Simulation summary

When the (100) facet of monoclinic CeCoGa in C2/m, monoclinic (spin polarization neglected) is calculated with DFT-PBEsol, the work function is 3.40 eV. We ran DFT-r2SCAN on La5Sn4 in Pnma and found that its volume is 33.7 Å³/atom. In the lab, it shows a volume of 32.83 Å³/atom (diffraction). We ran DFT-r2SCAN on tetragonal Ba2Y2Sc6In4O3 in I-4m2, tetragonal and found that its surface energy of the lowest termination of the easiest face is 0.25 J/m² and its work function of the lowest termination of the easiest face is 1.75 eV. We ran r2SCAN+U on monoclinic Fe2Si2O7 in C2/m, monoclinic and found that its shear modulus is 76 GPa and its Young's modulus is 201 GPa. We ran DFT-r2SCAN on hexagonal Y5ZrN6 in P63/mmc, hexagonal and found that its volume is 14.2 Å³/atom. We ran DFT-r2SCAN on cubic AlBF6 in Fm-3m, cubic and found that its density is 3.20 g/cm³, its energy above competing phases is 437 meV/atom and its cohesive energy is 4.88 eV/atom. We ran r2SCAN+rVV10 on Mg2HgZnTe4 in I-42m and found that its density is 5.27 g/cm³, its energy above competing phases is 14 meV/atom and its cohesive energy is 2.67 eV/atom. We ran DFT-r2SCAN on the (010) surface of Al2WO6 in Pbcn and found that its surface energy is 1.11 J/m2. We ran r2SCAN+rVV10 on rhombohedral SrGaPO in R3m, rhombohedral and found that its bulk modulus is 75 GPa. When monoclinic LiSr8In14SbSe16S16 in Pm, monoclinic is calculated with HSEsol, the computed band gap is 1.76 eV. When tetragonal Sr12Al14O32Te in I-4, tetragonal is calculated with DFT-r2SCAN, the formation energy is -3.24 eV/atom. When the (100) facet of monoclinic Ag2HgGeSe2S2 in C2, monoclinic is calculated with r2SCAN+rVV10, the ionization energy is 5.29 eV.